Computed values

We ran MACE-MPA-0+D3(BJ) (machine-learned potential) on n = 2 Ruddlesden–Popper Ti2Sr3O7 (biaxial ε∥ = +0.75%, (100) plane) and found that its volume per atom is 13.1 A^3/atom. When unstrained Ti2Sr3O7 (I4/mmm) is measured, the volume is 12.92 Å³/atom (diffraction).
When β-GaCo (under 10 GPa pressure) is calculated with WC, the volume per atom is 11.2 A^3/atom. As measured, GaCo (Pm-3m) at ambient pressure has a volume of 11.92 Å³/atom (diffraction).
We ran PET-OMat-S (machine-learned potential) on AlCu4 in P213, No. 198 and found that its volume per atom is 12.5 A^3/atom.
When FeBr4 in I-42m is calculated with rVV10, the volume per atom is 29.8 A^3/atom.
When PdV5TiTa in Immm, No. 71 is calculated with r2SCAN, the volume per atom is 14.4 A^3/atom.
We ran r²SCAN+D3(BJ) on delta-gallium(II) selenide in P63mc, No. 186 and found that its volume per atom is 24.5 A^3/atom. Measurements on it find a volume of 24.41 Å³/atom (diffraction).
When NiCoRu2Si4 in Cmmm, No. 65 (biaxial ε∥ = +0.5%, (010) plane) is calculated with SevenNet-0 (machine-learned potential), the volume per atom is 12.1 A^3/atom.
We ran r2SCAN on PtPd3Ta4 in Fmm2, No. 42 and found that its volume per atom is 16.2 A^3/atom.